crystal	symmetry	case	lab value	method	remark	result
Zn6S3SeTe2	P3m1, trigonal	-	-	PET-OMat-S (machine-learned potential)	-	min. optical phonon freq. at Γ (imag. as negative) 30.28 cm^-1
GaAlO3	R3c, rhombohedral	-2% (0001) biaxial strain	-	PBE+D3	doubtful	hole conductivity effective mass (directional harmonic mean) 1.447 m_e
ScAg2Mg	Fm-3m	-	-	LAK	-	DOS within ~0.2 eV of E_F 0.599 states/eV per atom; mean Fermi velocity ⟨v_F⟩ 5.626 10⁵ m/s
hcp Sc	P63/mmc, hexagonal	-	-	DFT-r2SCAN	-	DOS within ~0.2 eV of E_F 1.926 states/eV per atom; mean Fermi velocity ⟨v_F⟩ 2.373 10⁵ m/s
B2AlAsSb2	P3m1, trigonal	-	-	DFT-r2SCAN	doubtful: it includes the strain energy of another functional's geometry	E_f 0.08 eV atom⁻¹
AuAg3O2	R-3m	at 7.5 GPa	-	SevenNet-0 (machine-learned potential)	-	cell volume per atom 16.3 Å3/atom
TiTaAl6	P4/mmm	+1% biaxial strain in the (001) plane, other dimensions held	-	DFT-PBE	-	⟨d_NN⟩ 2.749 Å; shortest Al–X distance (X in the first shell) 2.749 Å; first-shell Al bond distance (max.) 2.909 Å
Sc8AlInN10	R-3m, rhombohedral	-	-	DFT-PBEsol	-	calculated minimum direct band gap 1.112 eV
Na2ScBiSb	P4/nmm, tetragonal	+1.6% (001) biaxial strain	-	DFT-PBEsol	-	DOS within ~0.2 eV of E_F 0.876 states/eV per atom; avg. in-plane stress (+ = tension) 1.412 GPa
CaCu5-type LaNi5	P6/mmm, hexagonal	-	density = 8.3 g/cm³ (298 K, as-cast), a = 5.017, c = 3.977 Å (CaCu5 type, 298 K)	DFT-PBEsol	-	mass density 8.751 g/cm³; ⟨d_NN⟩ 2.490 Å; a 4.914 Å; unit-cell edge length c 3.923 Å; average La-site bond length (18 nearest neighbors) 3.042 Å
PbAl7	R-3m, rhombohedral	-	-	PET-MAD-S 1.6 (machine-learned potential)	-	cell volume per atom 18.4 Å3/atom
MgZnO2	Pmn21	+3% uniaxial strain along [001]	-	DFT-PBE	-	strain energy per atom 4.431 meV per atom; axial stress under uniaxial loading (tensile positive) 4.146 GPa
TiTaMo4	P2/m, monoclinic	+0.75% (001) biaxial strain	-	DFT (LDA)	-	DOS within ~0.2 eV of E_F 0.713 states/eV per atom; strain energy per atom 1.968 meV per atom; avg. in-plane stress (+ = tension) 2.668 GPa
Tl2Fe2O3	P21/c, monoclinic	-	-	DFT-r2SCAN	-	max. atomic spin moment m_s 3.520 Bohr magnetons
SrSiN2	P-6m2	-	SrSiN2 (P21/c): volume = 13.81 Å³/atom (diffraction)	rev-vdW-DF2	-	cell volume per atom 21.0 Å3/atom
β-Co	-	-	Co (P63/mmc): plasma energy = 3.97 eV (Drude fit by eye to infrared optical constants), product of resistivity and mean free path = 12.2 10⁻¹⁶ Ω m² (film, by Fuchs' model, Fuchs-Sondheimer fit of resistivity against thickness); Co (cubic close-packed (fcc), nanocrystalline, Fm-3m): ordered moment = 1.8 μB (film, 21.6 nm, for Co, 300 K, SQUID magnetometry)	DFT-PBEsol	-	DOS within ~0.2 eV of E_F 1.140 states/eV per atom; mean Fermi velocity ⟨v_F⟩ 3.758 10⁵ m/s; spin polarization P close to the Fermi level -73.03 %; max. atomic spin moment m_s 1.669 Bohr magnetons; free-carrier plasma energy averaged over all directions 7.502 eV; ρ × λ (directional average) 4.474 10⁻¹⁶ Ω m²
YScInN3	I4mm, tetragonal	+1% (100) biaxial strain	-	HSE03	-	calculated minimum direct band gap 1.508 eV
HfIr2	Fd-3m, cubic	-	-	DFT-r2SCAN	-	cell volume per atom 16.6 Å3/atom
Rb4P3Br3	Cm, monoclinic	-	-	DFT-PBE	-	mass density 2.388 g/cm³; ⟨d_NN⟩ 2.925 Å; a 11.89 Å; lattice parameter b 8.418 Å; unit-cell edge length c 9.892 Å; β angle of the conventional unit cell 108.6 °
3R-LaCuO2	-	-	a = 3.83, c = 17.1 Å (diffraction)	DFT-PBE	-	a 3.866 Å; unit-cell edge length c 17.03 Å; mass density 5.298 g/cm³; ⟨d_NN⟩ 1.975 Å; shortest O–X distance (X in the first shell) 1.815 Å; first-shell O bond distance (max.) 1.815 Å
HgI2-type ZnCl2	-	-	ZnCl2 (P21/c): volume = 25.33 Å³/atom (diffraction)	SevenNet-0+D3(BJ) (machine-learned potential)	-	cell volume per atom 24.3 Å3/atom
W2MoGe2Si4	Cm	-4.5% uniaxial strain along [010], other dimensions held	-	MACE-MPA-0 (machine-learned potential)	-	strain energy per atom 42.62 meV per atom; axial stress under uniaxial loading (tensile positive) -21.88 GPa
InGaP2	Cm, monoclinic	-	-	PET-OMat-S (machine-learned potential)	-	cell volume per atom 23.5 Å3/atom
ZrHfO4	P4/mmm	on the lattice of ZrTiO4	-	DFT-r2SCAN	-	CBM effective mass 0.82 m_e